{"formula": "YMg5", "case": "thin film exposing the (101) face, ~13 Å slab cut parallel to {301} of the tetragonal parent structure, with Ag occupying the outermost Mg sites", "xc": "DFT-HSE06", "work function [eV]": 3.72}
{"formula": "WV2(10-10)", "sg": "P-3m1, no. 164", "case": "d_slab = 14.7 Å", "xc": "r2SCAN+D3(BJ)", "surface energy [J/m²]": 3.73}
{"formula": "AlIrLa(010)", "sg": "Pnma, no. 62", "case": "d_slab = 8.5 Å", "xc": "optB88-vdW", "density of states within about 0.2 eV of the Fermi level [states/eV per atom]": 0.610}
{"formula": "Pd6HfCa", "sg": "P4/mmm, no. 123", "case": "barium substitutional on calcium, sublattice concentration 1/4", "xc": "DFT-PBEsol", "density of states within about 0.4 eV of the Fermi level [states/eV per atom]": 0.560}
{"formula": "Ir3Cr", "sg": "P63/mmc, no. 194", "case": "neutral chromium vacancy, 24-site supercell, μ_Ir at the Ir-rich limit", "xc": "DFT-r2SCAN", "formation energy [eV]": 1.95}
{"formula": "HfTeHI", "sg": "R3m, no. 160", "case": "2D form, 2-layer", "xc": "r2SCAN+D3(BJ)", "remark": "doubtful", "electron affinity [eV]": 2.38}
{"formula": "LaBaF5", "sg": "C2/c, no. 15", "case": "yttrium substitutional on barium, sublattice concentration 1/6", "xc": "DFT-r2SCAN", "net spin moment of the cell [μB]": 1, "largest spin moment on one atom [μB]": 0.109}
{"formula": "AlInSc", "case": "thin film exposing the (11-20) face, about 14 Å thick, with gallium in place of the outermost aluminum", "xc": "N12", "work function [eV]": 3.88}
{"formula": "PtNi3La2Si2Ge2", "sg": "I212121, no. 24", "xc": "DFT-r2SCAN", "density of states within about 0.4 eV of the Fermi level [states/eV per atom]": 0.556, "energy of mixing from La2Ni3PtGe4 and La2Ni3PtSi4 in the P-4m2 structure [meV/atom]": 2.974}
{"formula": "NiK2O2(110)", "sg": "I4/mmm, no. 139", "case": "d_slab = 5.5 Å", "xc": "DFT-r2SCAN", "ionization energy [eV]": 4.27}
{"formula": "Co2RbSe2(101)", "sg": "I4/mmm, no. 139", "case": "d_slab = 7.4 Å", "xc": "DFT-HSE06", "remark": "doubtful", "calculated band gap [eV]": 0.45}
{"formula": "SnSc2As", "sg": "R-3m, no. 166", "case": "neutral antisite scandium on the arsenic sublattice, supercell size: 28 atoms", "xc": "BEEF-vdW", "density of states within about 0.4 eV of the Fermi level [states/eV per atom]": 0.718}
{"formula": "MgCN2 (magnesium cyanamide)", "sg": "Pnma, no. 62", "case": "(010) surface plane, d_slab = 6.5 Å", "xc": "PET-MAD-S 1.6 (machine-learned potential)", "surface energy [J/m²]": 0.71}
{"formula": "Ir3Ru7", "sg": "P-6m2, no. 187", "xc": "DFT-r2SCAN", "density of states within about 0.4 eV of the Fermi level [states/eV per atom]": 0.853}
{"formula": "BiMg15", "sg": "P-6m2, no. 187", "case": "lithium substitutional on magnesium (site 2 of 5), sublattice concentration 1/30", "xc": "DFT-r2SCAN", "density of states within about 0.4 eV of the Fermi level [states/eV per atom]": 0.396}
{"formula": "WSeS", "sg": "C2/m", "observed": "WSeS (P3m1): optical gap 1.84 eV (film, 1 layer, photoluminescence band centre)", "xc": "DD-PBE0", "calculated band gap [eV]": 1.38}
{"formula": "MoHfO4(110)", "sg": "I41/amd, no. 141", "case": "d_slab = 7.0 Å", "xc": "HISS", "remark": "doubtful: it includes the strain energy of another functional's geometry", "surface energy [J/m²]": 1.63}
{"formula": "Al4YSr", "sg": "F-43m, no. 216", "case": "neutral strontium interstitial, supercell size: 24 atoms", "xc": "DFT-r2SCAN", "largest shift of a host atom [Å]": 1.466}
{"formula": "Ag3RbSe2", "sg": "C2/m, no. 12", "xc": "DFT-PBEsol", "formation energy [eV per atom]": -0.41}
{"formula": "ZnCaSi(11-20)", "sg": "P63/mmc, no. 194", "case": "d_slab = 10.4 Å", "xc": "optB86b-vdW", "ionization energy [eV]": 4.09}
{"formula": "Ni9CeMg2", "sg": "R-3m, no. 166", "case": "iron substitutional on nickel (site 1 of 3), sublattice concentration 1/36", "xc": "SOGGA", "density of states within about 0.4 eV of the Fermi level [states/eV per atom]": 1.159, "spin polarisation near the Fermi level [%]": -15.09, "largest spin moment on one atom [μB]": 2.382}
{"formula": "InGa3As3Sb", "sg": "P3m1", "case": "Si substituting for Ga (next to 1 As and 3 Sb), 1 in 12", "xc": "DFT-PBEsol", "remark": "doubtful", "substitution energy [eV]": 0.91}
{"formula": "ZrHf2SeTe5", "sg": "P3m1, no. 156", "case": "tantalum substitutional on hafnium (next to 6 Te), sublattice concentration 1/8", "xc": "r2SCAN+D3(BJ)", "lattice constant a [Å]": 3.908, "lattice constant c [Å]": 20.05, "mean distance from the doped site to its 6 nearest neighbours [Å]": 2.822, "change in volume per atom [%]": -1.337}
{"formula": "MnB2", "sg": "P6/mmm", "case": "Ga substituting for B, 1 in 16", "xc": "DFT-PBEsol", "lattice constant a [Å]": 3.051, "lattice constant c [Å]": 2.922, "mean distance from the doped site to its 3 nearest neighbours [Å]": 1.963, "change in volume per atom [%]": 5.980}
{"formula": "VCaGe3", "sg": "P63/mmc, no. 194", "xc": "DFT (LDA)", "remark": "doubtful: it includes the strain energy of another functional's geometry", "formation energy [eV per atom]": -0.45}
{"formula": "Ag2SrGeS3Se", "sg": "P1, no. 1", "case": "tellurium substitutional on sulfur (site 3 of 3), sublattice concentration 1/12", "xc": "DFT-HSE06", "calculated widest gap near the Fermi level [eV]": 1.235, "calculated gap between filled and empty levels [eV]": 1.235}
{"formula": "HfTi4S4Se6", "sg": "P3m1", "case": "Sb substituting for Ti (site 2 of 4), 6.25% Sb", "xc": "WC", "density of states within about 0.4 eV of the Fermi level [states/eV per atom]": 0.344}
{"formula": "AlPd2(101)", "sg": "I4/mmm, no. 139", "case": "d_slab = 14.1 Å", "xc": "DFT-r2SCAN", "work function [eV]": 4.39}
{"formula": "Ag4Al3", "sg": "I4/mmm", "case": "(001) surface, 13.9 Å film", "xc": "BLYP", "surface energy [J/m²]": 0.67}
{"formula": "Ca2MnI6", "case": "S substituting for I in a sheet, 1 in 24", "xc": "vdW-DF-C09", "remark": "doubtful", "ionization energy [eV]": 6.04}
{"formula": "Au2Y(001)", "sg": "I4/mmm, no. 139", "case": "d_slab = 13.4 Å", "xc": "DFT-HSE06", "calculated band gap [eV]": 0.00}
{"formula": "Ga5N3SeS2", "sg": "Pmm2, no. 25", "xc": "DFT-r2SCAN", "formation energy [eV per atom]": -0.58}